First-principles data

With PBE, we obtain for wurtzite InSb an atomic volume of 36.1 A^3/atom. In experiments on InSb (F-43m), the volume is 34.12 Å³/atom (diffraction).

Calculations on Li3RuNi3O8 [No. 166] with PBE yield a theoretical bandgap of 0.00 eV.

With PBE, we obtain for PbGeCO6 [No. 3] an atomic volume of 14.3 A^3/atom.

Calculations on wolframite InNbO4 with HSE06 yield a theoretical E_g^dir of 4.939 eV.

With PBE, we obtain for ordered W0.75Mo0.25Ge0.5Si1.5 [No. 12] (under biaxial strain of -3% in the (100) plane, other dimensions fixed) a DOS near E_F (about ±0.4 eV) of 0.155 states/eV per atom, an energy difference ΔE with respect to the unstrained lattice of 45.09 meV/atom and an average in-plane stress (tensile positive) of -18.26 GPa.

With PET-OMat-S+D3(BJ) (machine-learned potential), we obtain for B20 CoSi (remark: without LO-TO splitting) a top zone-centre optical mode of 453 cm-1. In experiments on CoSi (P213), the highest zone-centre phonon is 423.4 cm⁻¹ (B20 cubic, single crystal, 40 K, inelastic neutron scattering).

With PBE, we obtain for FeAuGa2 [P4/mmm] an atomic volume of 14.8 A^3/atom.

Calculations on MgCdSnGeO6 [R3] (-3% biaxial strain in the (0001) plane) with r²SCAN yield a relative change in the (0001) interplanar spacing of 2.548 %.

Calculations on InVO4 [No. 65] with AM05 yield an electron band mass of 0.76 m0.

Calculations on CsTe2O6 [No. 166] with PBE yield a formation energy per atom of -1.14 eV/atom.

Calculations on TiTaO4 [Pmn21] (+2% biaxial strain in the (100) plane) with PBE yield a cell parameter a of 2.969 angstrom, a b-axis length of 9.770 angstrom, a length of lattice vector c of 4.866 angstrom, a calculated density of 6.891 g/cc, an average nearest-neighbor distance of 1.987 angstrom and a minimum distance from O to its nearest neighbors of 1.953 angstrom.

With r²SCAN+rVV10, we obtain for Al6P5As [No. 156] an electron band mass of 0.34 m0.

Calculations on ordered Sc0.6In0.4N [No. 139] with LDA (remark: doubtful: it includes the strain energy of another functional's geometry) yield a formation energy per atom of -1.54 eV/atom.

Calculations on In2AlAsSb2 [No. 22] (-3% biaxial strain parallel to (001)) with PBEsol (remark: doubtful) yield an energy difference ΔE with respect to the unstrained lattice of 16.71 meV/atom.

With PBEsol, we obtain for Cd6S5Se [No. 156] a calculated density of 4.975 g/cc, an average nearest-neighbor distance of 2.536 angstrom, a cell parameter a of 4.159 angstrom, a length of lattice vector c of 20.36 angstrom and an avg. NN distance at the Cd site (4 neighbors) of 2.547 angstrom.

Calculations on Na2CoAlF7 [Imma] with PBE+U yield a largest on-site spin moment of 2.790 μ_B. When Na2CoAlF7 (phase not stated) is measured, the ordered moment is 1.9 μB (for Co, 1.6 K, neutron diffraction).

With rigid-ion Morse (force field), we obtain for MgZnSiO4 [No. 24] (under uniaxial strain of +1.5% in the [010] direction) an atomic volume of 11.5 A^3/atom.

Calculations on ordered Zn0.5Hg0.5S0.5Te0.5 [No. 25] with PBEsol yield a longest center-to-vertex distance in the S coordination polyhedron of 2.575 angstrom.

With SevenNet-0 (machine-learned potential), we obtain for ordered Mg2Sn0.5Si0.5O4 [No. 216] (under biaxial strain of -2.4% in the (001) plane, other dimensions fixed) an energy difference ΔE with respect to the unstrained lattice of 13.50 meV/atom and an average in-plane stress (tensile positive) of -8.919 GPa.

Calculations on cubic CsSnBr3 [No. 221] with PBEsol yield a theoretical E_g^dir of 0.264 eV.

Calculations on α-Ti [No. 194] with PBEsol yield a C13 of 81.99 GPa, a C33 of 199.1 GPa and a C44 of 41.67 GPa. In experiments on it, the C13 is 68 GPa (hcp, single crystal, 73 K), the C33 is 180.7 GPa (single crystal) and the C44 is 46.7 GPa (hcp, single crystal, 298 K).

Calculations on ordered Hf0.25Zr0.75N [No. 65] (shear strain of +2.25% between the [100] and [001] directions) with PBEsol yield a theoretical bandgap of 0.00 eV.

With MACE-MPA-0 (machine-learned potential), we obtain for Sn2HfRuO6 [I4/m] a lowest optical phonon frequency at Γ (imaginary shown as negative) of -79.35 cm-1.

Calculations on In2GaAlO6 [Cm] with MACE-MPA-0 (machine-learned potential) yield a formation energy per atom of -2.04 eV/atom.